Simulation summary

With r2SCAN+D4, we obtain for LuMoO4(IO3) (space group P3) a density of 4.51 g/cm³ and an energy above competing phases of 70 meV/atom. As measured, AlN (P63mc) has a band gap of 6.2 eV (adamantine, 300 K). Calculations on wurtzite AlN (space group P63mc) with DFT-PBE yield a computed least direct gap of 4.03 eV. With DFT-PBE, we obtain for uranium neptunium selenide (UNpSe5) (space group P42mc, no. 105) a formation energy of -1.00 eV/atom. With r2SCAN+U, we obtain for Mo2O5 (space group Fddd) a computed band gap of 0.34 eV. Calculations on cesium copper chromium selenide (CsCuCrSe3) (space group Cmcm, no. 63) with DFT (r2SCAN) yield a formation energy of -0.80 eV/atom. With DFT (r2SCAN), we obtain for vanadium rhenium bromide (VReBr6) (space group R3, no. 146) a magnetisation μ0M in r2SCAN of 0.00 T. With DFT (r2SCAN), we obtain for SbAs2 (space group P-3m1, no. 164) a shear modulus of 20 GPa and a Young's modulus of 51 GPa. Calculations on sodium yttrium rhodium boride (NaYRh4B4) (space group F222, no. 22) with DFT (r2SCAN) yield a density of 6.69 g/cm³, an energy above competing phases of -4 meV/atom, a cohesive energy of 5.77 eV/atom and a states at Fermi level of 0.17 per eV per atom. Measurements on PdCl2 (Pnnm) find a volume of 23.33 Å³/atom (diffraction). Calculations on PdCl2 (space group C2/c) with optB86b-vdW yield a volume of 23.3 Å³/atom. With DFT (r2SCAN), we obtain for cesium nickel oxide (Cs2NiO2) (space group I4/mmm, no. 139) a formation energy of -1.30 eV/atom. With r2SCAN linear response, we obtain for lithium molybdenum oxide (LiMoO2) (space group I41/amd, no. 141) a Curie-Weiss temperature by linear response of -1839 K. With DFT (r2SCAN), we obtain for PtCuAl (space group P-3m1) a formation energy of -0.68 eV/atom. Calculations on lanthanum hafnium tantalum oxide (LaHfTaO6) (space group P312, no. 149) with DFT-PBE yield a net magnetic moment of 0.00 μB/atom. Calculations on FeNF3 (space group R-3m, no. 166) with a test of r2SCAN+U's magnetic order (no splitting calculated) yield a mean altermagnetic splitting in HSE06 of 0.000 eV. Calculations on YPt4In4 (space group P63/mmc) with DFT (r2SCAN) yield a computed band gap of 0.00 eV. Experimentally, PrSF (P4/nmm) has a density of 5.9 g/cm³ (tetragonal PbFCl type, X-ray density). Calculations on PrSF (space group P4/nmm, no. 129) with DFT-PBE yield a density of 5.68 g/cm³ and an energy above competing phases of -37 meV/atom. With DFT (r2SCAN), we obtain for PbBeGeO4 (space group Cm, no. 8) a net magnetic moment of 0.00 μB/atom. With DFT (r2SCAN), we obtain for the Nb-V-Mn compound NbVMn (space group Imma, no. 74) a largest atomic moment of 2.16 μB, a magnetisation of 0.00 T and a size of the spin polarisation at Fermi level of 0.0 %. Calculations on manganese nickel phosphide (Mn2NiP6) (space group Pnnm, no. 58) with DFT-PBE yield a shear modulus of 123 GPa and a Young's modulus of 294 GPa. Calculations on the Na-Tl compound NaTl2 (space group P6/mmm, no. 191) with DFT (r2SCAN) yield a volume of 28.3 Å³/atom. With r2SCAN+U, we obtain for KMnHP3O10 (space group P-1, no. 2) (remark: the magnetic order is undecided) a net magnetic moment of 0.00 μB/atom. Experimentally, LaNbO4 (monoclinic fergusonite, C2/c) has a band gap of 4.35 eV (powder, UV-vis diffuse reflectance). Calculations on lanthanum niobium oxide (LaNbO4) (space group I41/amd, no. 141) with hybrid DFT (HSE06) yield a computed least direct gap of 5.85 eV. With r2SCAN+rVV10, we obtain for barium strontium tin nitride (Ba2SrSnN) (space group R-3m, no. 166) a net magnetic moment of 0.00 μB/atom. With hybrid DFT (HSE06), we obtain for Cs2(ClO4)2·H2O (space group P1, no. 1) a computed least direct gap of 7.62 eV.